First-principles data

compound	space group	system	method	result	measured
monoclinic Hg₂Ti₃Ta₂O₁₃	C2/c	-	r2SCAN+U	mass that the first step gives off as O2 2.9 %	-
Rb2InGaF6	Fm-3m	-	r2SCAN	shear modulus 11 GPa; Young's modulus 29 GPa	-
monoclinic Ba₂CaThH₂O₄	P2₁/c	-	r2SCAN	density 5.68 g/cm³; cohesive energy 5.41 eV/atom	-
VPt3	Pm-3m	no spin	r2SCAN	energy of formation -0.41 eV/atom	VPt3 (I4/mmm): formation enthalpy = -110 kJ/mol (direct synthesis calorimetry at 1473 K)